First-principles data

Calculations on tetragonal TiRuCu2 intermetallic in P4/mmm with r2SCAN meta-GGA yield a heat of formation of -0.27 eV atom⁻¹.
Calculations on monoclinic barium titanium tantalum oxide BaTiTa2O8 in C2/m with DFT (PBEsol) yield a low-frequency dielectric constant of 16.5.
With rVV10, we obtain for trigonal Pt2S3Te in P3m1 (remark: without LO-TO splitting) a highest phonon wavenumber at q = 0 (without LO–TO splitting) of 304 cm^-1.
With SevenNet-l3i5 (machine-learned potential), we obtain for MnP-type NiSi in Pnma (-2% uniaxial strain along [100]) a strain energy per atom of 1.481 meV/atom and a uniaxial stress σ (positive in tension) of -2.014 GPa.
Calculations on rhombohedral indium aluminum oxide InAlO3 in R3c with r2SCAN meta-GGA yield an atomic volume of 10.2 A^3/atom.
With PET-OMat-S (machine-learned potential), we obtain for rhombohedral mercury zinc selenide Hg3Zn4Se7 in R3 (in the Cd3Zn4Se7 lattice) (remark: without LO-TO splitting) a highest phonon wavenumber at q = 0 (without LO–TO splitting) of 203 cm^-1.
With DFT-LDA, we obtain for rhombohedral Sn2AsTe in R-3m an atomic volume of 26.2 A^3/atom.
Calculations on cubic cesium rubidium telluride CsRbTe in F-43m with DFT-LDA yield a calculated band gap of 1.73 eV.
Calculations on BaPdLiGa in R3m (on the lattice of BaPdCuGa) with PET-OMat-S (machine-learned potential) yield a softest optical mode frequency at q = 0 (negative if unstable) of 45.08 cm^-1.
With MACE-MPA-0 (machine-learned potential), we obtain for tetragonal Mg5Au intermetallic in P4/mmm an elastic tensor component C44 of 30.37 GPa, a Voigt-Reuss-Hill Poisson ratio ν_VRH of 0.330, a polycrystalline longitudinal sound velocity of 3.903 km s⁻¹, a shear sound speed (polycrystalline) of 1.968 km s⁻¹ and a Debye temperature derived from elastic moduli of 236.6 K.
Calculations on monoclinic cesium copper telluride CsCuTe in P2_1/m with DD-PBE0 yield a calculated band gap of 3.18 eV.
With HLE16, we obtain for Ga5Al3TeSe7 in P3m1 a hole effective mass (harmonic mean over directions) of 0.349 m_0.
With r2SCAN meta-GGA, we obtain for MgC2 in P42/mnm (+0.5% biaxial strain in the (001) plane) a lattice parameter a of 3.956 Å, a lattice parameter c of 4.918 Å, a calculated density of 2.086 g cm⁻³, an average nearest-neighbor distance of 1.555 Å, a shortest C–neighbor distance in the first coordination shell of 1.246 Å and a maximum first-shell C–neighbour separation r_max of 1.246 Å. In experiments on unstrained MgC2 (P42/mnm), a = 3.934, c = 5.021 Å (powder, diffraction). In experiments on unstrained MgC2 (tetragonal, P42/mnm), the density is 2.1 g/cm³.
Calculations on BaSrF4 in P4/nmm (2 + 2 superlattice) with DFT (PBEsol) yield an atomic volume of 17.6 A^3/atom.
With rMS-RPBEl, we obtain for AgInTe2 in I-42d an atomic volume of 34.3 A^3/atom. As measured, it has a volume of 33.02 Å³/atom (diffraction).
With optB86b-vdW, we obtain for monoclinic BiSb3S4Te2 in Pm an atomic volume of 27.5 A^3/atom.
With SCAN+rVV10, we obtain for orthorhombic magnesium lead tin telluride Mg2PbSnTe4 in Pmm2 a hole effective mass (harmonic mean over directions) of 0.202 m_0.
Calculations on rhombohedral lithium scandium tin oxide LiScSn2O6 in R3 (ε = +2.4% along [0001], all other strain components zero) with HSE06 hybrid DFT (remark: without LO-TO splitting) yield a highest phonon wavenumber at q = 0 (without LO–TO splitting) of 697 cm^-1.
Calculations on monoclinic titanium ruthenium carbide Ti2Ru2C3 in C2/m with DFT (PBEsol) yield a Debye temperature derived from elastic moduli of 556.8 K.
With SevenNet-0 (machine-learned potential), we obtain for SrCaPt2Ga in Imm2 (-1.5% biaxial strain in the (010) plane, other dimensions held) a softest optical mode frequency at q = 0 (negative if unstable) of 57.58 cm^-1.
With r2SCAN meta-GGA, we obtain for rhombohedral niobium chromium carbide NbCr2C2 in R-3m (+0.75% axial strain in the [1-100] direction) (remark: without LO-TO splitting) a highest phonon wavenumber at q = 0 (without LO–TO splitting) of 608 cm^-1.
Calculations on tetragonal tin germanide Sn3Ge5 in P-4m2 (-0.75% (110) biaxial strain) with HSE06 hybrid DFT yield an atomic volume of 27.1 A^3/atom.
Calculations on tetragonal beryllium cadmium tin arsenide BeCdSn2As4 in I-4 with HSE06 hybrid DFT yield a calculated band gap of 0.80 eV.
Calculations on wurtzite CdSe in P63mc with PET-OMat-S (machine-learned potential) yield a heat of formation of -0.62 eV atom⁻¹. In the lab, CdSe (P63mc) shows a formation enthalpy of -136 kJ/mol (α (hexagonal), 298 K).
With vdW-DF3-opt1, we obtain for cubic LiHfRhSn intermetallic in F-43m an atomic volume of 16.3 A^3/atom.
Calculations on rhombohedral cadmium lead fluoride CdPbF6 in R-3 with DD-RSH-CAM yield a calculated band gap of 7.64 eV.
Calculations on monoclinic gallium selenide GaSe in C2/m with r2SCAN+D3(BJ) yield a calculated density of 4.917 g cm⁻³, an average nearest-neighbor distance of 2.452 Å, a lattice parameter a of 10.10 Å, a cell parameter along the b axis of 3.776 Å, a lattice parameter c of 5.477 Å and an angle β between the conventional lattice vectors a and c of 105.9 °. Experiment gives GaSe (hexagonal, layered) a density of 5.03 g/cm³.
Calculations on orthorhombic cesium palladium selenide Cs2PdSe2 in Immm with DFT (PBEsol) yield a heat of formation of -0.91 eV atom⁻¹.
Calculations on monoclinic yttrium selenide Y2Se3 in C2/m with HSE06 hybrid DFT (remark: doubtful) yield an electron effective mass m* of 0.39 m_0.
With RPA@r2SCAN, we obtain for cubic IrNiCuAl intermetallic in F-43m a heat of formation of -0.39 eV atom⁻¹.
With MACE-MPA-0 (machine-learned potential), we obtain for rhombohedral PtCuAl4 intermetallic in R-3m a Hill-averaged shear modulus GH of 43.01 GPa, a Young's modulus E in the Hill approximation of 113.3 GPa, an elastic tensor component C11 of 159.3 GPa, an elastic tensor component C12 of 73.71 GPa, an elastic tensor component C13 of 70.96 GPa and an elastic tensor component C33 of 180.9 GPa.
With SOGGA, we obtain for tetragonal Al2TeSe4 in I4/m (-3% axial strain in the [110] direction) an atomic volume of 23.8 A^3/atom.